DFT results

Calculations on cadmium metastannate (CdSnO3) [No. 155] (lattice fixed to that of ZnSnO3) with r²SCAN+rVV10 yield a mean electron effective mass of 0.23 electron masses.

Calculations on WSSe [No. 164] (shear strain of +3% between the [1-100] and [11-20] directions) with PET-OMat-S+D3(BJ) (machine-learned potential) yield an energy relative to the unstrained cell of 4.334 meV/atom and a shear stress of 2.482 GPa.

Calculations on Sn3Se4Te2 [No. 156] with optB88-vdW yield a volume of 29.4 Å³ per atom.

With DFT-r2SCAN, we obtain for Pb3HfTi2O9 [Cmmm] (at 4 GPa) (remark: doubtful) a hole mass (harmonic mean over directions) of 0.475 m_e.

With DFT-PBEsol, we obtain for tetragonal BaNi2As2 (uniaxial strain ε = +1.2% along [110]) a lattice constant a of 4.086 Å, a lattice constant c of 11.58 Å, a density of 6.948 g/cm³, a mean distance to the nearest neighbour of 2.541 Å, a shortest distance from Ni to its first shell of neighbours of 2.334 Å and a longest distance from Ni to its first shell of neighbours of 2.334 Å. In experiments on unstrained BaNi2As2 (I4/mmm), a = 4.144, c = 11.656 Å (single crystal, 250 K, single-crystal X-ray diffraction).

Calculations on ordered Ga0.75Al0.25As [No. 156] with GW (G0W0 from PBE) yield a calculated smallest direct gap of 1.342 eV. Measurements on Ga0.75Al0.25As (alloy, F-43m) find a band gap of 1.81 eV (film, 300 K, direct, reflectivity).

Calculations on B1 sodium hydride ((001) in-plane biaxial strain of -0.5%) with SevenNet-0 (machine-learned potential) yield a volume of 14.0 Å³ per atom. In the lab, unstrained NaH (Fm-3m) shows a volume of 14.53 Å³/atom (diffraction).

Calculations on B3AlN2As2 [No. 156] with GFN1-xTB (tight binding) (remark: without LO-TO splitting) yield a highest zone-center phonon frequency of 855 cm⁻¹.